Computed values

Al₂TaNbO₈ [Immm, no. 71] | MACE-MPA-0 (machine-learned potential) (remark: without LO-TO splitting) | top zone-centre optical mode 793 cm-1
SbAlSe2Te [R3m] | PBE+D3(BJ) (remark: without LO-TO splitting) | top zone-centre optical mode 303 cm-1
rubidium hydroxide [Cmcm, no. 63], (001)-plane biaxial strain: +2% | DFT-PBE (remark: without LO-TO splitting) | top zone-centre optical mode 3703 cm-1
CaCd₂P₂ [P-3m1, no. 164], at 1.5 GPa | DFT-PBEsol (remark: without LO-TO splitting) | top zone-centre optical mode 261 cm-1
CsSnI2Br [P4/mmm], +0.8% biaxial strain in the (001) plane | revPBE (remark: without LO-TO splitting) | top zone-centre optical mode 38 cm-1
InGaSe₂ [R3m, no. 160] | PET-OMAD-S+D3(BJ) (machine-learned potential) (remark: without LO-TO splitting) | top zone-centre optical mode 269 cm-1
MgZnTe₂ [R3m, no. 160] | DFT-PBEsol (remark: without LO-TO splitting) | top zone-centre optical mode 265 cm-1
ZrGeSiO₆ [P2, no. 3] | SevenNet-l3i5 (machine-learned potential) (remark: without LO-TO splitting) | top zone-centre optical mode 1054 cm-1
MgSiN2 [R3m] | DFT (LDA) (remark: without LO-TO splitting) | top zone-centre optical mode 1060 cm-1; vs measured: MgSiN2 (wurtzite-derived orthorhombic, Pna21): highest zone-centre phonon 1026 cm⁻¹ (powder, Raman)
MnCo3 [P-6m2] | DFT-PBEsol (remark: doubtful; without LO-TO splitting) | top zone-centre optical mode 308 cm-1
VHfSi₂ [P2₁/m, no. 11] | PET-MAD-S 1.6 (machine-learned potential) (remark: without LO-TO splitting) | top zone-centre optical mode 456 cm-1
Pb4TeSe3 [Pm-3m], -1.2% uniaxial strain along [111] | DFT-PBEsol (remark: without LO-TO splitting) | top zone-centre optical mode 107 cm-1
BiLuO₃ [P3m1, no. 156] | DFT-PBE (remark: without LO-TO splitting) | top zone-centre optical mode 458 cm-1
InScAlN3 [P3m1] | PET-MAD-S 1.6 (machine-learned potential) (remark: without LO-TO splitting) | top zone-centre optical mode 791 cm-1
Pt₇NiGeSi₇ [Pm, no. 6] | PET-OMat-S (machine-learned potential) (remark: without LO-TO splitting) | top zone-centre optical mode 415 cm-1
BiSb₃Se₆ [R3m, no. 160] | PET-OMat-S+D3(BJ) (machine-learned potential) (remark: without LO-TO splitting) | top zone-centre optical mode 209 cm-1
YAlN2 [R-3m], on the lattice of ScAlN2 | PET-OMat-S (machine-learned potential) (remark: without LO-TO splitting) | top zone-centre optical mode 728 cm-1
NbMoN₂ [Cm, no. 8] | PET-MAD-S 1.6 (machine-learned potential) (remark: without LO-TO splitting) | top zone-centre optical mode 571 cm-1
rock-salt vanadium(IV) carbide [Fm-3m, no. 225] | PET-OMat-S (machine-learned potential) (remark: without LO-TO splitting) | top zone-centre optical mode 563 cm-1
PbGeC2 [P-4m2], +2% uniaxial strain along [110], other dimensions held | DFT-PBE (remark: without LO-TO splitting) | top zone-centre optical mode 596 cm-1
Cs₃BrI₂ [P4/mmm, no. 123] | DFT-PBE (remark: without LO-TO splitting) | top zone-centre optical mode 81 cm-1
indium(II) telluride [I4/mcm, no. 140], (001) plane strained biaxially by +3%, remaining dimensions unchanged | DFT (LDA) (remark: without LO-TO splitting) | top zone-centre optical mode 185 cm-1
germanium(II) selenide, 2D sheet, under an in-plane biaxial strain of +2% | DFT-PBE (remark: without LO-TO splitting) | top zone-centre optical mode 235 cm-1
Co₂PtNiAs₂ [P-62m, no. 189] | PET-OMat-S (machine-learned potential) (remark: without LO-TO splitting) | top zone-centre optical mode 291 cm-1
Hg3Zn3S5Te [P3m1] | Stillinger-Weber (force field) (remark: without LO-TO splitting) | top zone-centre optical mode 442 cm-1
B2 ZrRu [Pm-3m, no. 221] | DFT-PBE (remark: without LO-TO splitting) | top zone-centre optical mode 187 cm-1
zirconium(IV) oxide [P4₂/nmc, no. 137], strained +4.5% in shear between [001] and [100] | rigid-ion Morse (force field) (remark: doubtful: this method may have relaxed the cell to another structure than the given one; without LO-TO splitting) | top zone-centre optical mode 915 cm-1; vs measured: unstrained ZrO2 (tetragonal, P42/nmc): highest zone-centre phonon 648 cm⁻¹ (powder, Raman spectroscopy)
3C-carborundum [F-43m, no. 216], (110)-plane biaxial strain: +1.5% | DFT-PBE (remark: without LO-TO splitting) | top zone-centre optical mode 766 cm-1; vs measured: unstrained SiC (3C (zinc blende), F-43m): highest zone-centre phonon 797.5 cm⁻¹ (292 K, FTIR reflectance)
InAlO₃ [R3m, no. 160], (10-10)-plane biaxial strain: -0.75% | MACE-MPA-0 (machine-learned potential) (remark: without LO-TO splitting) | top zone-centre optical mode 631 cm-1
B2 nickel monoaluminide [Pm-3m, no. 221], (001) plane strained biaxially by +1%, remaining dimensions unchanged | MEAM (force field) (remark: without LO-TO splitting) | top zone-centre optical mode 298 cm-1
PbZn₃S₄ [P3m1, no. 156] | DFT-PBEsol (remark: without LO-TO splitting) | top zone-centre optical mode 334 cm-1
Ga3As2Sb [Imm2] | MACE-MPA-0+D3(BJ) (machine-learned potential) (remark: without LO-TO splitting) | top zone-centre optical mode 255 cm-1